First-principles data

[PBE+U] Ni3Li4TeO8 [R-3m]: maximum site-projected spin moment = 1.760 Bohr magnetons
[GGA-PBEsol] BiAgEu [P63/mmc], +1% (0001) biaxial strain: maximum site-projected spin moment = 6.598 Bohr magnetons, E(ε) − E(0) = 1.916 meV atom⁻¹, mean in-plane stress σ∥ (positive = tensile) = 1.161 GPa
[GGA-PBE] SnCoNa2O4 [C2/m], -2% (001) biaxial strain: maximum site-projected spin moment = 2.475 Bohr magnetons, E(ε) − E(0) = 6.163 meV atom⁻¹, mean in-plane stress σ∥ (positive = tensile) = -4.343 GPa
[GGA-PBE] MnTiO3 [R3c]: maximum site-projected spin moment = 4.173 Bohr magnetons; vs experiment: ordered moment = 3.9 μB (for Mn, at 2 K, by neutron diffraction)
[GGA-PBE] VS2, sheet, +1% biaxial strain in its plane: maximum site-projected spin moment = 0.919 Bohr magnetons, E(ε) − E(0) = 2.068 meV atom⁻¹, average in-plane stress (tensile positive) = 1.266 N/m
[WC] Ni3CdCs4F12 [R-3m]: maximum site-projected spin moment = 1.645 Bohr magnetons
[LDA] MnCdSe2 [Cm], -0.8% (010) biaxial strain: maximum site-projected spin moment = 4.527 Bohr magnetons
[GGA-PBEsol] Fe2SbO5 [I41/amd]: maximum site-projected spin moment = 3.689 Bohr magnetons